HSE06 with spin-orbit coupling predicts that SnLaLiSe4 [Ama2] has a HSE06+SOC band gap of 2.48 eV, a VBM spin splitting (HSE06) of 7 meV, a Rashba parameter at the valence band maximum (HSE06) of 0.13 eV Å, a HSE06 VB-edge uniaxial spin fraction of 72 %, an overall single-axis fraction of the VBM spin texture (HSE06) of 72 % and a CBM spin splitting (HSE06) of 1 meV.

HSE06 with spin-orbit coupling predicts that CdTl2As2Te5 [R3m] has a HSE06+SOC band gap of 0.32 eV, a VBM spin splitting (HSE06) of 102 meV, a CBM spin splitting (HSE06) of 21 meV, a HSE06 Rashba coefficient α_R at the CBM of 0.96 eV Å, a HSE06 single-axis weight of the spin polarisation at the bottom of the conduction band of 50 % and an overall single-axis fraction of the CBM spin texture (HSE06) of 50 %.

HSE06 with spin-orbit coupling predicts that cesium hafnium chloride [P-3m1] has a HSE06+SOC band gap of 5.47 eV, a VBM spin splitting (HSE06) of 0.000 meV, a Rashba parameter at the valence band maximum (HSE06) of 0.00 eV Å, a CBM spin splitting (HSE06) of 0.000 meV, a HSE06 Rashba coefficient α_R at the CBM of 0.00 eV Å and a valley splitting energy at the top of the valence band with the HSE06 hybrid functional of 0.000 meV. In the lab, Cs2HfCl6 (Fm-3m) shows an optical gap of 5.6 eV (powder, photoluminescence excitation maximum of the intrinsic 375 nm emission).

HSE06 with spin-orbit coupling gives La4BiO9S3H [Pm] a HSE06+SOC band gap of 1.60 eV, a VBM spin splitting (HSE06) of 28 meV, a Rashba parameter at the valence band maximum (HSE06) of 0.40 eV Å, a HSE06 VB-edge uniaxial spin fraction of 64 %, an overall single-axis fraction of the VBM spin texture (HSE06) of 64 % and a CBM spin splitting (HSE06) of 148 meV.

HSE06 with spin-orbit coupling gives GaHg2AgTe4 [Pmn21] a HSE06+SOC band gap of 0.55 eV, a VBM spin splitting (HSE06) of 0.000 meV, a Rashba parameter at the valence band maximum (HSE06) of 0.25 eV Å, a HSE06 VB-edge uniaxial spin fraction of 92 %, an overall single-axis fraction of the VBM spin texture (HSE06) of 89 % and a CBM spin splitting (HSE06) of 2 meV.

HSE06 with spin-orbit coupling predicts that Bi3La2Te3I9 [Cm] has a HSE06+SOC band gap of 0.79 eV, a VBM spin splitting (HSE06) of 167 meV, a Rashba parameter at the valence band maximum (HSE06) of 1.60 eV Å, a Rashba-like share of the spin pattern at the top of the valence band (HSE06 hybrid functional) of 100 %, a HSE06 VB-edge uniaxial spin fraction of 50 % and an overall single-axis fraction of the VBM spin texture (HSE06) of 50 %.

HSE06 with spin-orbit coupling predicts that BiSbTe3 [R3m] has a HSE06+SOC band gap of 0.00 eV.

HSE06 with spin-orbit coupling predicts that Bi2LaTe3I3 [P31m] has a HSE06+SOC band gap of 1.37 eV and a direct–fundamental bandgap difference ΔE_g in HSE06 with SOC of 0.05 eV.

HSE06 with spin-orbit coupling gives Rb2Po2O5 [Pba2] a HSE06+SOC band gap of 1.66 eV, a VBM spin splitting (HSE06) of 449 meV, a Rashba parameter at the valence band maximum (HSE06) of 2.53 eV Å, a HSE06 VB-edge uniaxial spin fraction of 69 %, an overall single-axis fraction of the VBM spin texture (HSE06) of 69 % and a CBM spin splitting (HSE06) of 335 meV.

HSE06 with spin-orbit coupling predicts that CdTlAsTe3 [Pc] has a HSE06+SOC band gap of 0.81 eV, a VBM spin splitting (HSE06) of 139 meV, a Rashba parameter at the valence band maximum (HSE06) of 0.93 eV Å, a HSE06 VB-edge uniaxial spin fraction of 95 %, an overall single-axis fraction of the VBM spin texture (HSE06) of 95 % and a CBM spin splitting (HSE06) of 66 meV.

HSE06 with spin-orbit coupling predicts that AuSbTe [Pca21] has a HSE06+SOC band gap of 0.60 eV, a VBM spin splitting (HSE06) of 39 meV, a Rashba parameter at the valence band maximum (HSE06) of 0.74 eV Å, a HSE06 VB-edge uniaxial spin fraction of 100 %, an overall single-axis fraction of the VBM spin texture (HSE06) of 62 % and a CBM spin splitting (HSE06) of 91 meV.

HSE06 with spin-orbit coupling gives BiCsF4 [P21] a HSE06+SOC band gap of 5.48 eV, a VBM spin splitting (HSE06) of 22 meV, a CBM spin splitting (HSE06) of 69 meV, a HSE06 Rashba coefficient α_R at the CBM of 0.35 eV Å, a valley splitting energy at the top of the valence band with the HSE06 hybrid functional of 22 meV and a direct–fundamental bandgap difference ΔE_g in HSE06 with SOC of 0.05 eV.

HSE06 with spin-orbit coupling predicts that GaAuP4 [C2221] has a HSE06+SOC band gap of 0.67 eV, a VBM spin splitting (HSE06) of 14 meV, a Rashba parameter at the valence band maximum (HSE06) of 0.34 eV Å, a HSE06 VB-edge uniaxial spin fraction of 99 %, an overall single-axis fraction of the VBM spin texture (HSE06) of 93 % and a CBM spin splitting (HSE06) of 40 meV.

HSE06 with spin-orbit coupling gives LaPbTe2I [Pmm2] a HSE06+SOC band gap of 0.46 eV, a direct–fundamental bandgap difference ΔE_g in HSE06 with SOC of 0.57 eV and a valley splitting energy at the top of the valence band with the HSE06 hybrid functional of 0.000 meV.

HSE06 with spin-orbit coupling predicts that Tl4SnSe3 [I4cm] has a HSE06+SOC band gap of 0.48 eV, a VBM spin splitting (HSE06) of 0.000 meV, a Rashba parameter at the valence band maximum (HSE06) of 0.02 eV Å, a CBM spin splitting (HSE06) of 20 meV, a HSE06 Rashba coefficient α_R at the CBM of 0.51 eV Å and a HSE06 single-axis weight of the spin polarisation at the bottom of the conduction band of 50 %.